MS2 gives a Cd-on-Ca substitution in CaHfN2 (space group R-3m) (site fraction 1/16) (remark: doubtful: it includes the strain energy of another functional's geometry) a substitution energy of 3.1 eV.
GGA-PBEsol predicts that a neutral Cu vacancy in MgPd9Cu2 (space group P4/mmm) (48-atom host supercell, chemical potentials taken from the elemental phases) has a formation energy of 1.6 eV.
PET-OMat-S (machine-learned potential) gives Zn substituting for Ni in Na2NiH4 (space group I4/mmm) (1 in 9) a substitution energy of 0.9 eV.
optPBE-vdW predicts that Ti4N (space group Pm-3m) has a Poisson's ratio (Hill average) of 0.280.
HSE06 hybrid DFT gives TaPt2Ni(100) (space group Pmmn) (6.6 Å thick) (remark: doubtful) a work function of 5.0 eV.
HSE06 hybrid DFT predicts that TiMoAl2(010) (space group Imm2) (12.6 Å thick) has a work function of 4.3 eV.
r2SCAN+SOC predicts that a Ge-on-Se substitution in PdSe (space group P4_2/m) (site fraction 1/16) has a density of states within about 0.4 eV of the Fermi level of 0.302 states/eV per atom.
r2SCAN+rVV10 gives triclinic RuP4 an onset of strong absorption (10 per μm) of 1.966 eV, a reflectance at 589 nm of 43.77 %, a refractive index at 589 nm of 4.803, an extinction coefficient at 589 nm of 0.701, a refractive index at 193 nm of 2.088 and an extinction coefficient at 193 nm of 2.965.
GGA-PBEsol gives a Nb-on-Ta substitution in TaPd5Al (space group P4/mmm) (site fraction 1/4) a density of states within about 0.4 eV of the Fermi level of 0.468 states/eV per atom.
r2SCAN+D3(BJ) gives MgZn2Se3(100) (space group I-4m2) (4.0 Å thick) an electron affinity of 3.2 eV.
r2SCAN meta-GGA predicts that Rh3Ni7 (space group C2/m) (remark: doubtful) has a volume of 12 Å³ per atom.
r2SCAN+rVV10 gives NaNiO2(100) (space group Pmmn) (4.2 Å thick) an electron affinity of 4.0 eV.
TM gives Sc3PTe(010) (space group P2_1/m) (3.9 Å thick) a calculated band gap of 0.0 eV.
rSCAN predicts that AlSiO3 (space group P-31m) has a volume of 11 Å³ per atom.
GGA-PBEsol predicts that V substituting for Mn (4-fold site) in Mn2PdNiSb2 (space group R3m) (under +2% of biaxial strain in the (0001) plane ({111} on the underlying cubic axes), 12.5% V) has a lattice constant a of 4.294 Å, a lattice constant c of 20.41 Å, a mean distance from the doped site to its 4 nearest neighbours of 2.571 Å and a change in volume per atom of -0.079 %.
HSE06 hybrid DFT gives the (110) surface of Ca2MgAu (space group P4/mmm) (10.2 Å film) (remark: doubtful: it includes the strain energy of another functional's geometry) a surface energy of 0.6 J/m².
r2SCAN meta-GGA predicts that ordered FeSi0.25Ge0.75 (space group R3) has a density of 7.899 g/cm³, a mean distance to the nearest neighbour of 2.328 Å, a mean distance from Si to its 13 nearest neighbours of 2.644 Å and a mean distance from Ge to its 13 nearest neighbours of 2.659 Å.
r2SCAN meta-GGA predicts that anti-Ruddlesden-Popper Sr4Sb2O has an electron effective mass of 0.24 electron masses.
r2SCAN meta-GGA gives neutral antisite Ca on the Pd sublattice (5-fold site) in Ca2Pd3AgSb4 (space group P-4m2) (30-atom host supercell, chemical potentials taken from the elemental phases) a formation energy of 1.2 eV.
PET-OMat-S (machine-learned potential) gives an As-on-N substitution (site 2 of 2) in cubic Zn3N2 (site fraction 1/16) a substitution energy of 0.8 eV.
PET-MAD-S 1.6 (machine-learned potential) gives a neutral N interstitial in Ca2Mg3Zn (space group P63/mmc) (36-atom cell, from the pure elements) a formation energy of -1.4 eV.
optB86b-vdW predicts that YGeS(101) (space group P4/nmm) (10.3 Å thick) (remark: doubtful) has a work function of 4.4 eV.
HISS gives SrWO4(010) (space group P2/c) (17.3 Å thick) an ionization energy of 8.8 eV.
HSE06 hybrid DFT gives a Cr-on-vanadium substitution in Sr3HfV2O9 (space group P-3m1) (site fraction 1/4) a substitution energy of 1.6 eV.
HSE06 hybrid DFT predicts that Hf5Fe4Al (space group P4/mmm) has a density of states within about 0.2 eV of the Fermi level of 0.284 states/eV per atom and a largest spin moment on one atom of 1.684 μB.
r2SCAN meta-GGA gives ScRhGe (space group P-62m) a lattice constant a of 6.663 Å, a lattice constant c of 3.840 Å, a density of 7.440 g/cm³, a mean distance to the nearest neighbour of 2.613 Å and a mean distance from Rh to its 12 nearest neighbours of 2.842 Å. Measurements on it find a = 6.672, c = 3.794 Å.
r2SCAN+rVV10 predicts that Ti5Ni3(110) (space group P4/mmm) (8.4 Å thick) has a density of states within about 0.2 eV of the Fermi level of 1.011 states/eV per atom.
HSE06 hybrid DFT predicts that PtAu3 (space group R-3m) has a calculated band gap of 0.0 eV.
PBEsol+D3 gives BaSrSO (space group I-4m2) a calculated band gap of 1.9 eV.
r2SCAN+SOC predicts that the (100) surface of La3Bi7 (space group Cmmm) (9.7 Å film) has a calculated band gap of 0.0 eV.
r2SCAN meta-GGA predicts that a Cu-on-Si substitution in La2Ni2GeSi (space group P4mm) (site fraction 1/4) has a density of states within about 0.4 eV of the Fermi level of 0.714 states/eV per atom.
r2SCAN+D3(BJ) predicts that ScAgTe2(001) (space group P-42_1m) (18.2 Å thick) has an ionization energy of 5.1 eV.